{"compound": "Al2Ga5InS8", "space_group": "P3m1", "method": "r²SCAN+D3(BJ)", "theoretical Eg (direct) [eV]": 1.837}
{"compound": "Mg6SeTe5", "space_group": "P3m1", "method": "HSEsol", "theoretical Eg (direct) [eV]": 2.719}
{"compound": "CdMgSiGeO6", "space_group": "R3", "system": "+2.25% equibiaxial strain in (0001)", "method": "HSE06@PBE", "theoretical Eg (direct) [eV]": 4.150}
{"compound": "Ga2AlN3", "space_group": "P3m1", "system": "+3% biaxial strain in the (0001) plane, other dimensions held", "method": "PBE", "theoretical Eg (direct) [eV]": 1.732, "experimental value": "Ga2AlN3 (alloy, P63mc): band gap 4.09 eV (film, photoluminescence peak)"}
{"compound": "SnHfTe2Se2", "space_group": "C2", "system": "-0.75% [100] uniaxial strain", "method": "HSE06", "theoretical Eg (direct) [eV]": 1.032}
{"compound": "Al3GaN4", "space_group": "P-43m", "system": "+1.8% shear, axes [001] and [110]", "method": "PBE", "theoretical Eg (direct) [eV]": 3.360, "experimental value": "Al3GaN4 (alloy, P63mc): band gap 5.2 eV (film, doped, 295 K, photoluminescence)"}
{"compound": "MgAl2H8 (magnesium aluminum hydride)", "system": "2D sheet", "method": "r2SCAN", "theoretical Eg (direct) [eV]": 5.487}
{"compound": "NaHS (sodium hydrogen sulfide)", "space_group": "P2_1/m", "system": "+3.6% shear, axes [001] and [010]", "method": "GW (G0W0 from PBE)", "theoretical Eg (direct) [eV]": 5.284}
{"compound": "InLiTl2Cl6", "space_group": "P-3m1", "system": "+2% [0001] uniaxial strain", "method": "GLLB-SC", "theoretical Eg (direct) [eV]": 6.154}
{"compound": "Al4TeSe2S", "space_group": "P3m1", "system": "in the unit cell of Ga4TeSe2S", "method": "GW (G0W0 from PBEsol)", "theoretical Eg (direct) [eV]": 2.294}
{"compound": "GeSSe", "system": "sheet", "method": "PW91", "remark": "doubtful: the gap is so narrow that the bands may be crossed or inverted", "theoretical Eg (direct) [eV]": 0.682}
{"compound": "MgCd2BeSe4", "space_group": "Pmm2", "method": "HSE06@PBE", "theoretical Eg (direct) [eV]": 2.368}